First-principles data

compound; space group; system; functional; remark; result; measured
NaGeSbO5; C2/c; -; PBE0; -; "computed widest band gap in the vicinity of the Fermi level 4.899 eV; computed E_LUMO − E_HOMO 4.899 eV"; -
LuScZrO5 (lutetium scandium zirconium oxide); Cmc2_1; neutral Lu vacancy (V_Lu), 32-atom cell, chemical potentials of the pure elements; SevenNet-0 (machine-learned potential); -; defect formation energy 12.15 eV; -
Cd4OF6; P4_2/nmc; H substitutional on F (H_F) (site 1 of 2), 1 of 24 replaced; HLE16; -; "computed widest band gap in the vicinity of the Fermi level 3.726 eV; computed E_LUMO − E_HOMO 3.726 eV"; -
Ni5CuAl4 intermetallic; P4/mmm; (110) facet, film thickness 6.1 Å; HSEsol; -; electron work function 4.89 eV; -
Sc6PtS2 (scandium platinum sulfide); P-62m; -; DFT-LDA; -; electronic density of states near the Fermi level (within about 0.4 eV) 1.055 states/eV per atom; -
In2S3 (indium sulfide); -; Cl substitutional on S (Cl_S) (site 3 of 3) in a sheet, 1 of 12 replaced; DFT (PBEsol); -; "computed widest band gap in the vicinity of the Fermi level 1.673 eV; computed E_LUMO − E_HOMO 0.000 eV"; -
CaBi2S4 (calcium bismuth sulfide); R-3m; two-dimensional crystal, 2L; r²SCAN+D3(BJ); -; energy of cleavage 0.30 J m⁻²; -
CuBS2; I-42d; Sn substitutional on Cu (Sn_Cu), 1 of 8 replaced; DFT (PBEsol); -; "computed widest band gap in the vicinity of the Fermi level 0.415 eV; computed E_LUMO − E_HOMO 0.000 eV"; CuBS2 (I-42d): optical gap 3.61 eV (at an unstated temperature, by diffuse reflectance, on a powder)
CdZnSSe; Pm; (010) facet, film thickness 10.1 Å; vdW-DF-cx; -; electron affinity (EA) 3.84 eV; -
ordered AlAs0.2Sb0.8; Imm2; (100) facet, film thickness 6.4 Å; r2SCAN meta-GGA; -; surface energy 0.70 J m⁻²; -
Nb2WAlC2; P3m1; Mo substituting for W (3-fold site), 1 in 8; r²SCAN+rVV10; doubtful: the cells may differ in a second way, such as a distortion that only some of them made, so their differences needn't come from the stated change; electronic density of states near the Fermi level (within about 0.4 eV) 0.386 states/eV per atom; -
BaAu3Ge (barium gold germanide); C2/m; As substitutional on Ge (As_Ge), 1 of 6 replaced; DFT (PBEsol); -; substitutional energy 0.10 eV; -
Sc6ZnSb2 (scandium zinc antimonide); P-62m; -; MS-B86bl; -; electronic density of states near the Fermi level (within about 0.4 eV) 1.186 states/eV per atom; -
RbKNaSb (rubidium potassium sodium antimonide); F-43m; -; DFT (PBEsol); -; computed Eg^dir 0.762 eV; -
ZrNb2N (zirconium niobium nitride); P4/nmm; (100) facet, film thickness 6.6 Å; r²SCAN+SOC; -; computed Eg 0.00 eV; -
InSiTeS2; -; two-dimensional crystal; PBEsol+D3(BJ); doubtful: it includes the strain energy of another functional's geometry; enthalpy of mixing from the two-dimensional end members InSiTe3 and InSiS3 of the same structure type 9.552 meV/atom; -
Rb3RhF6 (rubidium rhodium fluoride); P-1; neutral Rb vacancy (V_Rb) (7-fold site), 30-atom cell, chemical potentials of the pure elements; r2SCAN meta-GGA; -; defect formation energy 3.83 eV; -
CsPSSe2; Immm; (110) facet, film thickness 11.4 Å; DFT-LDA; -; ionization potential (IP) 4.89 eV; -
CsYCdBr6 (cesium yttrium cadmium bromide); P312; (11-20) facet, film thickness 3.6 Å; HSE06 hybrid DFT; -; "average nearest-neighbor distance 2.712 Å; separation of the film's two opposite outermost atomic planes 3.674 Å; shortest interatomic contact 2.521 Å"; -
CuMnGaSeS2; P1; -; DFT (PBEsol); not the ground state; "D_calc 4.575 g cm⁻³; average nearest-neighbor distance 2.300 Å; a 6.652 Å; b 6.653 Å; c 6.656 Å; average distance d_avg from S to the 4 nearest atoms 2.306 Å"; -
BaCu4P2; C2/m; (110) surface, 3.8 Å film; r2SCAN meta-GGA; -; "average nearest-neighbor distance 2.367 Å; separation of the film's two opposite outermost atomic planes 2.228 Å; shortest interatomic contact 2.211 Å"; -
Zr4As3 (zirconium arsenide); I-43d; -; HLE17; -; electronic density of states near the Fermi level (within about 0.4 eV) 0.694 states/eV per atom; -
Pb2OF2; P4_2/nmc; (100) facet, film thickness 12.3 Å; r²SCAN+rVV10; -; computed Eg^dir 3.712 eV; -
Ca2GeS4; P2_1; -; evGW@r²SCAN; -; "computed widest band gap in the vicinity of the Fermi level 4.613 eV; computed E_LUMO − E_HOMO 4.613 eV"; -
Sc2S3 (scandium sulfide); Fddd; (001) facet, film thickness 5.5 Å; r2SCAN meta-GGA; -; ionization potential (IP) 5.64 eV; -
W; Pm-3n; Pd at a substitutional site (Pd_W) (12-fold site), 1 of 32 replaced; r²SCAN+rVV10; -; electronic density of states near the Fermi level (within about 0.4 eV) 0.441 states/eV per atom; -
Mn2TiCrTe6 (manganese titanium chromium telluride); R3; neutral Te vacancy (V_Te) (site 2 of 2), calculated in a cell of 30 atoms; DFT-LDA; -; "electronic density of states near the Fermi level (within about 0.4 eV) 0.574 states/eV per atom; spin polarisation near the Fermi level 21.78 %; total spin magnetic moment of the cell 9.066 μB; largest local magnetic moment (spin contribution) 4.319 μB"; -
BaPtAuBiSb; P2_1/m; (010) facet, film thickness 7.2 Å; DFT (PBEsol); -; surface energy 0.72 J m⁻²; -
Mg2Zr4CN; P-3m1; neutral N-on-C antisite, 32-atom cell; r2SCAN meta-GGA; -; "mean radial shift ⟨Δr⟩ of the defect's first neighbours (negative if inward) -0.013 Å; maximum host-atom displacement 0.022 Å"; -
CaScZn4 intermetallic; F-43m; Ag substitutional on Zn (Ag_Zn), 1 of 16 replaced; HSE06 hybrid DFT; -; electronic density of states near the Fermi level (within about 0.4 eV) 0.424 states/eV per atom; -
ilmenite-type MgGeO3; R-3; Au substituting for Mg, 1 in 8; vdW-DF-cx; -; "total spin magnetic moment of the cell 1 μB; largest local magnetic moment (spin contribution) 0.484 μB"; -
La4YSe5 (lanthanum yttrium selenide); I4/mmm; P substitutional on Se (P_Se) (next to 6 La), 1 of 25 replaced; HSE06 hybrid DFT; -; substitutional energy 0.35 eV; -